Calculations on rutile MnF$_{2}$ [P4$_{2}$/mnm, No. 136] with r2SCAN+rVV10 yield a C$_{33}$ of 173 GPa, a C$_{44}$ of 28.1 GPa and a C$_{66}$ of 74.7 GPa. Experimentally, MnF2 (P42/mnm) has a C33 of 167.6 GPa (rutile, single crystal, resonance frequency), a C44 of 30.9 GPa (295 K, average of earlier room-temperature measurements) and a C66 of 69.7 GPa (295 K, average of earlier room-temperature measurements). Calculations on Tl2CeP2S7 [P21/c] with rVV10 yield a volume per atom of 25.6 Å³/atom. Experiment gives Tl2CeP2S7 (P21/c) a volume of 25.06 Å³/atom (175 K, diffraction). Calculations on defect chalcopyrite HgIn2Te4 [I-4] with GGA-PBEsol yield a ΔH$_{f}$ of -0.25 eV/atom. With r2SCAN-L, we obtain for Cs2Hg3I8 [Cm] an a of 7.478 Å, a unit-cell parameter b of 22.326 Å, a c-axis length of 7.888 Å and a unit cell parameter beta of 109.17 deg. Calculations on cubic ZrBaO$_{3}$ with revPBE (remark: the highest of several) yield a long-wavelength LO phonon frequency ω$_{LO}$ of 644 cm^-1. Calculations on La3Si2 [P4/mbm] with HSEsol yield a ΔH$_{f}$ of -0.72 eV/atom. Calculations on Nb2C [Pnma] with vdW-DF2 yield a ΔH$_{f}$ of -0.41 eV/atom. Measurements on Nb2C (Co2N type) find a formation enthalpy of -44.5 kcal/mol (298 K). Calculations on Ba2YCu3O7 [Pmmm] with r2SCAN, at 300 K with vibrations yield a volume per atom of 13.4 Å³/atom. As measured, it has a volume of 13.24 Å³/atom (diffraction). With PBE0, we obtain for zircon-type VHoO$_{4}$ (remark: 4f levels left out) a computed E$_{g}$ (direct) of 5.35 eV. When VHoO4 (I41/amd) is measured, the band gap is 3.79 eV (optical absorption). Calculations on TaCl4 [C2/m] with r²SCAN yield a volume per atom of 26.2 Å³/atom. As measured, TaCl4 (C2/m) has a volume of 24.57 Å³/atom (diffraction). Calculations on monoclinic SnTl$_{2}$S$_{3}$ [C2/m, No. 12] with r2SCAN+rVV10 yield a volume per atom of 27.1 Å³/atom. Experimentally, it has a volume of 27.15 Å³/atom (diffraction). With B3LYP, we obtain for Cs2W3O9(TeO3) [P63] a computed E$_{g}$ (direct) of 4.52 eV. Calculations on V$_{2}$CAs MAX phase with r2SCAN+rVV10 yield a cohesive energy per atom of 5.81 eV/atom. Calculations on orthorhombic NiLuC$_{2}$ [Amm2, No. 38] with MS2 yield a longitudinal sound speed of 5.93 km s⁻¹, a transverse speed of sound of 3.42 km s⁻¹ and a Θ$_{D}$ of 498 K. Measurements on NiLuC2 (monoclinic CDW superstructure, Cm) find a Debye temperature of 500 K (single crystal, calorimetric, low temperature specific heat). With LDA, we obtain for Bi12TiO20 [I23] an a of 10.013 Å. Experiment gives it a = 10.188 Å (X-ray diffraction). Calculations on orthorhombic NiYC$_{2}$ [Amm2, No. 38] with revTPSS yield a longitudinal sound speed of 7.17 km s⁻¹, a transverse speed of sound of 4.20 km s⁻¹ and a Θ$_{D}$ of 601 K. When NiYC2 (Cm) is measured, the Debye temperature is 620 K (polycrystal, calorimetric, relaxation calorimetry).